1. H-phase Ti2AlN, Pb(Ti) center, dopant: Pb, 25%: PBEsol (remark: doubtful: the average over energy may be far from the value at the Fermi level itself, and can even change the other way) electronic density of states near the Fermi level (within about 0.4 eV) 0.462 states/eV per atom
2. AlB2-type CrB2: r²SCAN+rVV10 electronic density of states near the Fermi level (within about 0.4 eV) 0.397 states/eV per atom, degree of spin polarisation around EF 63.03 %, max. atomic spin moment ms 2.138 μ_B [measured: ordered moment 0.5 μB (for Cr, in a cycloidal order, by neutron scattering, on a very thin sample)]
3. Sn4Sb3Te (Cmmm), Se substituting for Te, 1 in 4: LDA electronic density of states near the Fermi level (within about 0.4 eV) 0.492 states/eV per atom
4. TiV5Sn2 (P-4m2, tetragonal), v(Sn)[0] center, 32 atoms per supercell: HSE06 electronic density of states near the Fermi level (within about 0.4 eV) 0.709 states/eV per atom